DFT results

## cubic Mn₂CoGa (F-43m), +2.4% biaxial strain in the (111) plane, other dimensions held
PBEsol+DMFT results
highest long-lived on-site d-electron moment in the paramagnetic (PM) phase: 3.436 Bohr magnetons
maximum equal-time d-shell moment: 3.624 Bohr magnetons

## triclinic LiCuAl₂SeTe₃ (P1)
DFT-HSE06 results
mean interatomic distance between lithium and its 4 nearest neighbouring atoms: 2.671 angstrom

## tetragonal HfTiAg (P4/nmm)
DFT-PBEsol results
remark: without LO-TO splitting
highest phonon wavenumber at q = 0 (without LO–TO splitting): 294 1/cm

## Heusler NbRu₂Al, +1.6% uniaxial strain along [001]
SevenNet-0 (machine-learned potential) results
V/N: 15.0 Å^3/atom
measured: unstrained NbRu2Al (Fm-3m): volume = 14.43 Å³/atom (diffraction)

## BaLa2Zn3 (P4/mmm)
r2SCAN+SOC results
theoretical band-gap energy: 0.00 eV

## orthorhombic CsPSSe₂ (Immm)
DFT-PBEsol results
remark: doubtful
total (electronic + ionic) dielectric constant: 6.8

## LiNa2CuO2 (I4/mmm)
DFT (LDA) results
theoretical smallest valence-to-conduction band gap at the same k-point: 1.922 eV

## trigonal SrMgAg₂Si₂ (P-3m1)
DFT-PBEsol results
C33: 89.93 GPa
C44: 30.30 GPa
Hill-averaged Poisson ratio: 0.272
longitudinal sound velocity v_l (polycrystalline): 4.731 km s⁻¹
transverse elastic wave velocity in the polycrystal: 2.646 km s⁻¹
Debye temperature (elastic): 322.3 K